DFT results

DFT (PBEsol) run on La2Pd2SiAs(11-20) surface (#187), thickness t = 4.3 Å finished: mean density of states in a window of roughly ±0.2 eV centred on EF = 0.759 states/eV per atom
r²SCAN+D3(BJ)-ATM run on chalcopyrite CdGeP2 (I-42d), V substituting for Ge, 1 in 8 finished: total spin moment ms of the cell = 1 μB, maximum site-projected spin moment = 1.048 μB
HSE06 hybrid DFT run on BaScAuSe3 (P21/m), (010) surface, 6.1 Å film finished: calculated band gap = 1.84 eV
r2SCAN meta-GGA run on zirconium titanium cobalt silicide (Zr2TiCo2Si3) (#36) finished: E_f = -0.81 eV per atom
SG4 run on Co2GaAl intermetallic, thin film exposing the (110) face, with a thickness of about 8 Å finished: electron work function = 4.84 eV
rVV10 run on GaAlSe3 (Cmc21), sheet, 2 layers finished: valence band maximum below the vacuum level = 6.12 eV
r2SCAN meta-GGA run on manganese zinc nitride (Mn4ZnN3) (#194) finished: mean density of states in a window of roughly ±0.4 eV centred on EF = 0.472 states/eV per atom, spin polarization near EF = 13.71 %, maximum site-projected spin moment = 3.557 μB
r2SCAN meta-GGA run on vacancy-ordered double perovskite cesium platinum iodide, Cs_{i}^{0}, periodic cell with 36 atoms finished: calculated largest eigenvalue gap in the neighborhood of the Fermi level = 0.835 eV, calculated HOMO-LUMO energy gap ΔEHL = 0.000 eV [experiment: undoped Cs2PtI6 (Fm-3m): band gap = 1.3 eV (powder, experimental gap)]